Measurements on unstrained Fe1 La1 O3 (Pnma) find a volume of 12.11 Å³/atom (diffraction). At the PET-OMat-S (machine-learned potential) level, Fe1 La1 O3 [Pnma] (ε$_{biax}$ = +1.5% in the (010) plane) shows a volume of 12.8 Å³/atom.